Calculated properties

compound; symmetry; system; expt.; theory; remark; result
LaScGa2; Fm-3m; (110) surface, 5.0 Å film; -; DFT-r2SCAN; -; surface energy 0.89 J m⁻²
tetragonal Li₂Cu₂TiS₄; I4̄2m; (001) surface, 22.5-Å-thick slab; -; DFT-r2SCAN; -; ionisation energy 3.92 eV
rhombohedral nickel (Ni); R3̄m; neutral hydrogen in an interstitial position (Hᵢ), pure-element reservoirs, 27-atom supercell; -; DFT-r2SCAN; -; energy of formation 0.20 eV
KMnTe2; I-4m2; (100) surface, 6.4 Å film; -; DFT-PBEsol; doubtful; spin polarization near EF 65.75 %
monoclinic GaAl₄PAs₄; Cm; substitutional selenium impurity at the arsenic site (Se_{As}) (site 4 of 4), substitution level 1/16; -; r2SCAN+D3(BJ); -; "theoretical max. energy gap near EF 1.673 eV; theoretical occupied-unoccupied gap 0.000 eV"
trigonal KAgRuF₆; P312; neutral fluorine self-interstitial (Fᵢ), periodic cell with 27 atoms; -; DFT-r2SCAN; -; "total spin moment per cell 7 Bohr magnetons; maximum atom-resolved spin moment 1.508 Bohr magnetons"
tetragonal BaPdN; P4₂/mmc; neutral hydrogen in an interstitial position (Hᵢ), periodic cell with 24 atoms; -; DFT (LDA); -; density of states within about 0.4 eV of the Fermi energy 0.447 states/eV per atom
Mg2Sc3Pt3; P63/mcm; -; -; DFT (LDA); -; density of states within about 0.4 eV of the Fermi energy 0.703 states/eV per atom
orthorhombic Au₂Al; Cmc2₁; (010) surface, 13.3-Å-thick slab; -; DFT-HSE06; -; density of states within about 0.2 eV of the Fermi energy 0.229 states/eV per atom
montebrasite (LiHAlPO₅); -; substitutional tin impurity at the phosphorus site (Sn_{P}), substitution level 1/4; -; DFT-r2SCAN; -; "theoretical max. energy gap near EF 4.013 eV; theoretical occupied-unoccupied gap 0.788 eV"
tetragonal uranium diantimonide (USb₂); P4/nmm; substitutional phosphorus impurity at the antimony site (P_{Sb}) (5-fold site), substitution level 1/16; -; DFT-PBEsol; -; substitutional energy -0.35 eV
orthorhombic Cu₂HgSiSe₂Te₂; Fmm2; -; -; PET-OMat-S (machine-learned potential); -; lowest optical phonon frequency at Γ (imaginary shown as negative) 26.37 cm⁻¹
monoclinic Cu₂InAlO₄; P2/m; substitutional chlorine impurity at the oxygen site (Cl_{O}) (next to 1 Al, 1 Cu and 2 In), substitution level 1/16; -; MACE-MPA-0 (machine-learned potential); -; substitutional energy 3.37 eV
monoclinic Li₄Ca₂MgSi₂N₆; C2/m; substitutional lead impurity at the lithium site (Pb_{Li}), substitution level 1/12; -; DFT-PBEsol; -; "total spin moment per cell 1 Bohr magnetons; maximum atom-resolved spin moment 0.119 Bohr magnetons"
cubic Ca₂Rh; Fm3̄m; (111) surface, 11.8-Å-thick slab; -; DFT-PBEsol; -; density of states within about 0.2 eV of the Fermi energy 0.863 states/eV per atom
monoclinic CsPdBr₃; C2/m; (010) surface, 21.4-Å-thick slab; -; HSE12+SOC; -; ionisation energy 7.38 eV
rhombohedral LaGaO3; R-3c; -; volume 11.91 Å³/atom (diffraction); DFT-r2SCAN; -; volume per atom 11.8 Å³/atom
TiMnO4; P21/c; neutral O vacancy (next to 1 Mn and 2 Ti), 36-atom cell; -; DFT-PBEsol; doubtful: the moment doesn't fit the electron count, so bands are partly filled on this k-mesh; theoretical occupied-unoccupied gap 0.000 eV
tetragonal CoPtCuAl₅; P4mm; (110) surface, 6.0-Å-thick slab; -; DFT-r2SCAN; -; magnetization M 0.09 μ_B/atom
monoclinic InGaAl₄Sb₆; Pm; neutral antisite aluminum on the indium sublattice (Al_{In}), pure-element reservoirs, 48-atom supercell; -; DFT (LDA); doubtful: it includes the strain energy of another functional's geometry; energy of formation -0.13 eV
LiNbO3-type LiUO₃; -; -; -; DFT-r2SCAN; -; magnetization M 0.20 μ_B/atom
brownmillerite dicalcium aluminate; -; substitutional selenium impurity at the aluminum site (Se_{Al}) (4-fold site), substitution level 1/8; -; DFT-HSE06; -; "theoretical max. energy gap near EF 1.974 eV; theoretical occupied-unoccupied gap 1.974 eV; total spin moment per cell 1 Bohr magnetons; maximum atom-resolved spin moment 0.231 Bohr magnetons"
hexagonal KInO₂; P6₃/mmc; (112̄0) surface, 8.3-Å-thick slab; -; DFT-PBEsol; -; surface energy 0.88 J m⁻²
iron(II) fluoride (FeF₂); -; thin film exposing the (001) face, thickness ≈ 10 Å, Cl substituted for the outermost F; -; PBEsol+DMFT; -; "max. long-lived d moment (PM state) 3.914 Bohr magnetons; maximum instantaneous local moment of a d shell 3.928 Bohr magnetons"